formula & space group & system & method & result & experiment \\
\hline
BiScO$_4$ & P2/c & - & HSE06 & theoretical bandgap 2.62 eV & - \\
Rb$_4$TlSbCl$_{12}$ & P4/mmm & - & r²SCAN+rVV10 & mass density 3.55 g cm⁻³; decomposition energy (negative if stable) -8 meV per atom; E$_{coh}$ 2.95 eV atom⁻¹ & - \\
Er$_2$GeS & R$\bar{3}$m & - & r2SCAN & cell volume per atom 22.6 Å³/atom & - \\
Sr$_7$NiRh$_8$Te$_8$O$_{48}$ & P1 & - & HSE06 & theoretical bandgap 1.67 eV & - \\
zinc blende boron phosphide & - & no spin & r2SCAN & cell volume per atom 11.7 Å³/atom & BP (F-43m): volume = 11.68 Å³/atom (diffraction) \\
CaGd$_2$BeO$_5$ & Pna2$_1$ & (011)-oriented surface & r2SCAN & surface energy σ 1.42 J/m2 & - \\
RbMoO$_2$(AsO$_4$) & Fddd & - & HSE06 & formation energy -1.74 eV atom⁻¹ & - \\
(102) Ni4DyAs3 surface & P4/mmm & - & RPBE & RPBE-calculated carbon adsorption energy ΔE_C* 2.93 eV & - \\
Nb$_2$Al & P4$_2$/mnm & - & r²SCAN+rVV10 & bulk modulus B 170 GPa & - \\
BaCa(O2)2 & P-1 & - & r2SCAN & shear elastic modulus 37 GPa; elastic modulus (E) 96 GPa & - \\
monoclinic zinc diphosphide & - & - & r2SCAN & r2SCAN high-frequency relative permittivity 9.06 & - \\
V2RuOs & Fm-3m & - & r2SCAN & highest magnetic moment on any atom 0.87 Bohr magnetons; saturation magnetisation μ_0M_s 0.33 T; abs((N_↑ − N_↓)/(N_↑ + N_↓)) at E$_F$ 71 %; energy by which FM order is favored over the best competing order 48 meV per magnetic atom & - \\